* C15H14Br2O4 (space group P-1): r2SCAN+rVV10 V/N 10.2 Å³/atom
* Sc6RhO12 (space group R-3, no. 148): r2SCAN meta-GGA V/N 11.2 Å³/atom
* YNiRuGa2 (space group I-4m2, no. 119): r2SCAN meta-GGA V/N 17.0 Å³/atom
* Cs2ZnFe3F12 (space group C2/m): r2SCAN+U V/N 15.9 Å³/atom
* ThMn12-type ZrFe12 (space group I4/mmm, no. 139): r2SCAN meta-GGA V/N 12.8 Å³/atom
* Ti2Ta4In3C3 (space group C2/c): r2SCAN meta-GGA V/N 15.3 Å³/atom
* MnSb2H4F16 (space group P-1): r2SCAN+U+rVV10 V/N 11.8 Å³/atom
* Rb2MnBr3Cl (space group Ama2, no. 40): r2SCAN+U+rVV10 V/N 34.5 Å³/atom
* VPO4 (space group Cc, no. 9): r2SCAN+U V/N 9.9 Å³/atom; vs measured: VPO4 (Cmcm): volume = 10.65 Å³/atom (diffraction)
* Sc2ZrInB (space group P4/mmm, no. 123): r2SCAN meta-GGA V/N 20.2 Å³/atom
* ScRhAs (space group Pnma, no. 62): r2SCAN meta-GGA V/N 16.4 Å³/atom
* LuRhIn5 (space group P4/mmm, no. 123): r2SCAN meta-GGA V/N 22.3 Å³/atom
* HfZr12Zn3 (space group P4/mmm, no. 123): r2SCAN meta-GGA V/N 21.2 Å³/atom
* K3Cu3Nb2S8 (space group C2/c, no. 15): r2SCAN+rVV10 V/N 24.3 Å³/atom
* K2PuBr2Cl4 (space group C2/m, no. 12): r2SCAN+U V/N 32.8 Å³/atom
* Pb2PuCl8 (space group C2/m, no. 12): r2SCAN+rVV10 V/N 29.0 Å³/atom
* CaMg2 (space group Fd-3m, no. 227): r2SCAN meta-GGA V/N 28.3 Å³/atom; vs measured: CaMg2 (P63/mmc): volume = 28.62 Å³/atom (diffraction)
* SrIr2In9 (space group P6/mmm): r2SCAN meta-GGA V/N 24.5 Å³/atom
* Sc3ZrIn (space group C2/m): r2SCAN meta-GGA V/N 23.6 Å³/atom
* K2Au3 (space group Immm): r2SCAN meta-GGA V/N 27.0 Å³/atom; vs measured: volume = 27.04 Å³/atom (diffraction)
* CaAgBi (space group Pnma, no. 62): r2SCAN+rVV10 V/N 26.1 Å³/atom
* Co2Zn3Si (space group Fd-3m, no. 227): r2SCAN meta-GGA V/N 12.2 Å³/atom
* SrCo2Cl6 (space group C2/c, no. 15): r2SCAN+U+rVV10 V/N 25.7 Å³/atom
* Cs2HgFeBr6 (space group I4/mmm, no. 139): r2SCAN+U+rVV10 V/N 33.8 Å³/atom
* Ti5RhGa6 (space group Immm, no. 71): r2SCAN meta-GGA V/N 15.2 Å³/atom
* CaPtGa3 (space group I4mm, no. 107): r2SCAN meta-GGA V/N 19.3 Å³/atom
* Cs2K3NpS6 (space group C2/m): r2SCAN+rVV10 V/N 31.7 Å³/atom
* Pd2Au4Bi3 (space group C2/m, no. 12): r2SCAN meta-GGA V/N 20.6 Å³/atom
* KCrVBr6 (space group P-31c): r2SCAN+U+rVV10 V/N 30.3 Å³/atom
* Tl2NiCrF6 (space group I4/mmm): r2SCAN+U V/N 14.3 Å³/atom
* MnRh4Zn3 (space group Pmmm, no. 47): r2SCAN meta-GGA V/N 13.4 Å³/atom
* Ba6In2OF (space group Fm-3m): r2SCAN+rVV10 V/N 33.2 Å³/atom